Simulation summary

PET-OMat-S (machine-learned potential) run on Mn6SnBi (#187) finished: volume per atom = 13.8 Å³/atom
PBEsol run on In2GaAl2N5 (#160) finished: volume per atom = 12.6 Å³/atom
MACE-MPA-0 (machine-learned potential) run on Ba2NdPaO6 (#225) finished: volume per atom = 18.4 Å³/atom
EAM (force field) run on Fe5Mo3 (Im-3m), +3.6% biaxial strain in the (111) plane finished: volume per atom = 13.8 Å³/atom
PBEsol run on T-La2CuO4 (#139), +2% uniaxial strain along [001] finished: volume per atom = 13.3 Å³/atom; vs expt.: unstrained La2CuO4 (Cmce): volume 13.63 Å³/atom (diffraction)
PBEsol run on C15 ScIr2 (#227) finished: volume per atom = 16.4 Å³/atom; vs expt.: volume 16.53 Å³/atom (diffraction)
r²SCAN run on ordered Sn0.25Si0.25Ge0.5 (#25), -3% biaxial strain in the (010) plane finished: volume per atom = 23.9 Å³/atom
rigid-ion Morse (force field) run on monoclinic ZrO2 (#14) finished: volume per atom = 11.8 Å³/atom; vs expt.: volume 11.74 Å³/atom (diffraction)